DFT results

- NiCo2Si6 (space group C2/m), V_Ni^0 defect, 36-atom cell: r2SCAN+rVV10 N(E) within ~0.4 eV of EF 0.253 states/eV per atom
- A15 Ta3Ge (space group Pm-3n): MACE-MPA-0 (machine-learned potential) volume 17 Å3/atom
- PbMg3Ag4Pt4 (space group Pmm2): LAK N(E) within ~0.4 eV of EF 0.336 states/eV per atom
- Al5Mo (space group P6322), (10-10) facet, 12.7 Å film: DFT (PBE) (remark: doubtful: it includes the strain energy of another functional's geometry) surface energy 1.9 J m-2
- zinc-blende ZnS (space group F-43m), N substituting for S, 25% N: HSE06 hybrid DFT (remark: doubtful) cell spin magnetic moment 0.111 μ_B, largest atomic spin magnetic moment 0.025 μ_B
- ordered W0.25Mo0.75N (space group P-3m1), V_W^0 defect, 32-atom cell, from the pure elements: RPBE (remark: doubtful: it includes the strain energy of another functional's geometry) energy of formation -1.5 eV
- MoTiS4 (space group P-6m2): r2SCAN meta-GGA N(E) within ~0.4 eV of EF 0.168 states/eV per atom
- AlGa4P4As (space group R3m): DFT (PBEsol) C13 39.75 GPa, C33 166.6 GPa, C44 43.58 GPa, ν_VRH 0.249, Vickers hardness predicted by an empirical model 7.485 GPa, polycrystalline P-wave velocity 6.046 km/s
- Al6P3As2Sb (space group C2), (100) facet, 18.0 Å film: HSE03 electron affinity 4.4 eV
- In2Al2P3Bi (space group Pm): rev-vdW-DF2 theoretical occupied-unoccupied gap 0.139 eV
- ordered Si0.5Ge0.5 (space group Amm2), B_Si defect (next to 4 Ge), under -1.2% of biaxial strain in the (100) plane ({110} on the underlying cubic axes), 1 in 16: DFT (PBE) substitution energy E_sub 0.8 eV
- CsCl-type AgSc, (110) facet, 9.6 Å film: r2SCAN+rVV10 work function Φ 3.8 eV
- ordered Ga0.6Al0.4As (space group Cm), (010) facet, 8.1 Å film: DFT (PBEsol) ionization energy 5.2 eV
- Al12Ta, (001) surface slab, about 8 Å thick, with Ag for the outermost Al: DFT (PBE) average nearest-neighbor distance 2.699 Å, distance between the outermost atomic planes 6.609 Å, minimum distance d_min from a substitution site to any atom in the rest of the slab 2.651 Å
- sodium trisulfide (space group Cmc21): r2SCAN+rVV10 direction-averaged hole mass mh (harmonic mean) 1.666 m_e
- GeSSe (space group P-3m1), In_Ge defect (next to 6 S), 1 in 8: PBE+D3(BJ) (remark: doubtful) N(E) within ~0.4 eV of EF 0.292 states/eV per atom
- alpha-quartz silica (space group P3121): rigid-ion Morse (force field) volume 13 Å3/atom; vs lab value: volume 12.54 Å³/atom (diffraction)
- C40 niobium disilicide: r2SCAN meta-GGA N(E) within ~0.2 eV of EF 0.364 states/eV per atom
- 2H-germanium, (10-10) facet, 13.9 Å film, hydrogen-capped: SCAN (remark: doubtful: it includes the strain energy of another functional's geometry) surface formation energy with respect to the bulk and H2 molecules 0.348 J m-2
- ordered In0.8Al0.2P (space group Cm): DFT (PBEsol) lattice parameter a 13.58 Å, b-axis length 4.098 Å, unit-cell edge length c 10.03 Å
- GaBiO3 (space group R3c), N_O defect, 16.7% N: DFT-LDA cell spin magnetic moment 0.982 μ_B, largest atomic spin magnetic moment 0.340 μ_B
- NbIr2BiS8 (space group Pmn21), free-standing 2D crystal, 1 layer: r2SCAN+D3(BJ)-ATM (remark: doubtful) electron affinity 5.7 eV
- 3R-silver indium oxide, V_Ag^0 defect, 28-atom cell, from the pure elements: PET-OMat-S (machine-learned potential) energy of formation 1.2 eV
- MnP-type zirconium monotelluride, (100) facet, 3.7 Å film: optB88-vdW N(E) within ~0.2 eV of EF 1.639 states/eV per atom